Simulation summary

monoclinic Zr<sub>2</sub>HfCo<sub>6</sub>Si<sub>6</sub> [C2/m, #12], under biaxial strain of +1% in the (100) plane by PBE => lattice constant a 10.29 Å, lattice constant b 3.775 Å, lattice constant c 11.32 Å, density 7.167 g/cm³, mean distance to the nearest neighbour 2.378 Å, shortest distance from Co to its first shell of neighbours 2.241 Å
Ba2TiTaO6 [P4/mmm] by PBE => lattice constant a 4.068 Å, lattice constant c 8.159 Å, density 7.372 g/cm³, mean distance to the nearest neighbour 2.181 Å, shortest distance from Ba to its first shell of neighbours 2.802 Å, longest distance from Ba to its first shell of neighbours 2.961 Å
orthorhombic Sb<sub>2</sub>WO<sub>6</sub> [Aea2, #41], under biaxial strain of +1% in the (010) plane by PBEsol => lattice constant a 5.367 Å, lattice constant b 16.63 Å, lattice constant c 5.474 Å, density 7.116 g/cm³, mean distance to the nearest neighbour 1.937 Å, shortest distance from Sb to its first shell of neighbours 2.048 Å; vs measured: unstrained Sb2WO6 (tungstibite, P21212): density 6.9 g/cm³ (single crystal)
monoclinic InKP<sub>2</sub>S<sub>7</sub> [C2, #5], under biaxial strain of -1.5% in the (010) plane by r²SCAN => lattice constant a 8.660 Å, lattice constant b 10.16 Å, lattice constant c 6.333 Å, density 2.657 g/cm³, mean distance to the nearest neighbour 2.198 Å, shortest distance from P to its first shell of neighbours 2.001 Å; vs measured: InKP2S7 (C2): a = 8.751, b = 9.969 Å (X-ray diffraction, on the paper's own axes); unstrained InKP2S7 (phase not stated): density 2.686 g/cm³ (single crystal, calculated from X-ray cell)
orthorhombic AlNbHfLu [Pmm2, #25] by PBE => lattice constant a 3.108 Å, lattice constant b 4.976 Å, lattice constant c 5.424 Å, density 9.370 g/cm³, mean distance to the nearest neighbour 3.002 Å
trigonal Cu<sub>5</sub>AuI<sub>6</sub> [P3m1, #156], under biaxial strain of -1% in the (11-20) plane by PBEsol => lattice constant a 4.227 Å, lattice constant c 21.00 Å, density 6.451 g/cm³, mean distance to the nearest neighbour 2.586 Å, shortest distance from Cu to its first shell of neighbours 2.565 Å, longest distance from Cu to its first shell of neighbours 2.594 Å
orthorhombic FeBaF<sub>4</sub> [Cmc2<sub>1</sub>, #36], spin-unpolarized by PBE => lattice constant a 4.139 Å, lattice constant b 14.65 Å, lattice constant c 5.854 Å, density 5.037 g/cm³, mean distance to the nearest neighbour 2.090 Å; vs measured: FeBaF4 (Cmc21): a = 4.24 Å (on the paper's own axes), density 4.74 g/cm³
MgZn3S4 [P-43m] by PBE => lattice constant a 5.508 Å, density 3.465 g/cm³, mean distance to the nearest neighbour 2.376 Å, shortest distance from Zn to its first shell of neighbours 2.367 Å, longest distance from Zn to its first shell of neighbours 2.367 Å
rhombohedral Al<sub>3</sub>In<sub>2</sub>As<sub>4</sub>Sb [R3m, #160], uniaxial strain ∥ [11-20]: +1.6% by PBEsol => lattice constant a 4.201 Å, lattice constant c 51.23 Å, density 4.609 g/cm³, mean distance to the nearest neighbour 2.509 Å, shortest distance from Al to its first shell of neighbours 2.450 Å, longest distance from Al to its first shell of neighbours 2.625 Å
orthorhombic PbBr<sub>2</sub> [Cmce, #64] by rev-vdW-DF2 => lattice constant a 4.464 Å, lattice constant b 7.527 Å, lattice constant c 12.93 Å, density 5.613 g/cm³, mean distance to the nearest neighbour 3.051 Å, shortest distance from Br to its first shell of neighbours 3.051 Å; vs measured: PbBr2 (Pnma): density 6.667 g/cm³
monoclinic Ta<sub>2</sub>InBiSe<sub>8</sub> [P2, #3], external pressure of 1.5 GPa by PBE+D3(BJ) => lattice constant a 5.729 Å, lattice constant b 7.799 Å, lattice constant c 6.400 Å, density 7.651 g/cm³, mean distance to the nearest neighbour 2.611 Å, shortest distance from Bi to its first shell of neighbours 2.827 Å
H2Sb2HfO6 [P-3m1] by PBE+D3(BJ) => lattice constant a 5.986 Å, lattice constant c 5.433 Å, density 5.121 g/cm³, mean distance to the nearest neighbour 1.831 Å, shortest distance from Hf to its first shell of neighbours 2.058 Å, longest distance from Hf to its first shell of neighbours 2.058 Å
triclinic Sc<sub>3</sub>LuLa<sub>4</sub>O<sub>12</sub> [P-1, #2] by r²SCAN => lattice constant a 5.715 Å, lattice constant b 5.866 Å, lattice constant c 8.182 Å, density 6.401 g/cm³, mean distance to the nearest neighbour 2.167 Å, shortest distance from La to its first shell of neighbours 2.373 Å
calcite-type ScBO<sub>3</sub> by PBE => lattice constant a 4.801 Å, lattice constant c 15.47 Å, density 3.347 g/cm³, mean distance to the nearest neighbour 1.540 Å, shortest distance from B to its first shell of neighbours 1.388 Å, longest distance from B to its first shell of neighbours 1.388 Å; vs measured: a = 4.75, c = 15.27 Å (calcite type), density 3.45 g/cm³ (calcite type)
hexagonal FeYO<sub>3</sub> [P6<sub>3</sub>/mmc, #194], spin-unpolarized by r²SCAN => lattice constant a 3.400 Å, lattice constant c 11.83 Å, density 5.404 g/cm³, mean distance to the nearest neighbour 1.973 Å; vs measured: FeYO3 (P63/mmc): a = 3.51, c = 11.759 Å (Rietveld refinement of powder diffraction); FeYO3 (perovskite, Pnma): density 5.667 g/cm³ (from unit-cell volume)
K3HoV2Se8 [P21] by PBE => lattice constant a 9.405 Å, lattice constant b 7.091 Å, lattice constant c 12.79 Å, β of the conventional cell 90.30 °
monoclinic AlGa<sub>4</sub>PAs<sub>4</sub> [Cm, #8], under biaxial strain of +0.75% in the (001) plane by PBEsol => lattice constant a 13.27 Å, lattice constant b 4.003 Å, lattice constant c 9.725 Å, density 4.726 g/cm³, mean distance to the nearest neighbour 2.421 Å, shortest distance from Al to its first shell of neighbours 2.451 Å
monoclinic Al<sub>2</sub>AsN [Cm, #8], under biaxial strain of -0.5% in the (010) plane by r²SCAN => lattice constant a 12.83 Å, lattice constant b 3.571 Å, lattice constant c 6.087 Å, density 3.823 g/cm³, mean distance to the nearest neighbour 2.045 Å, shortest distance from N to its first shell of neighbours 1.883 Å
orthorhombic TiZrPb<sub>2</sub>O<sub>6</sub> [Amm2, #38], under biaxial strain of -1.5% in the (001) plane by PBE => lattice constant a 3.953 Å, lattice constant b 7.886 Å, density 7.303 g/cm³, mean distance to the nearest neighbour 2.028 Å, shortest distance from Pb to its first shell of neighbours 2.452 Å, longest distance from Pb to its first shell of neighbours 3.012 Å
hexagonal WY<sub>2</sub>N<sub>2</sub>O<sub>2</sub> [P-6m2, #187], external pressure of 2.5 GPa by PBE => lattice constant a 3.380 Å, lattice constant c 9.589 Å, density 7.383 g/cm³, mean distance to the nearest neighbour 2.158 Å, mean distance from the W site to its 5 nearest neighbours 2.004 Å
trigonal Ga<sub>3</sub>Sc<sub>2</sub>AlN<sub>6</sub> [P3m1, #156], uniaxial strain ∥ [0001]: -2% by PBEsol => lattice constant a 3.056 Å, lattice constant c 14.40 Å, density 5.844 g/cm³, mean distance to the nearest neighbour 2.116 Å, shortest distance from Ga to its first shell of neighbours 2.109 Å, longest distance from Ga to its first shell of neighbours 2.145 Å
orthorhombic Al<sub>2</sub>InAs<sub>2</sub>Sb [Imm2, #44], uniaxial strain ∥ [010]: +0.8% by PBEsol => lattice constant a 4.200 Å, lattice constant b 12.78 Å, lattice constant c 5.914 Å, density 4.607 g/cm³, mean distance to the nearest neighbour 2.528 Å, shortest distance from As to its first shell of neighbours 2.468 Å
cubic InCoGd<sub>4</sub> [F-43m, #216] by PBE+U => lattice constant a 13.70 Å
NaAgClI [R3m], at 2 GPa by PBE => lattice constant a 4.251 Å, lattice constant c 19.66 Å, density 4.746 g/cm³, mean distance to the nearest neighbour 2.835 Å, mean distance from the Ag site to its 6 nearest neighbours 2.930 Å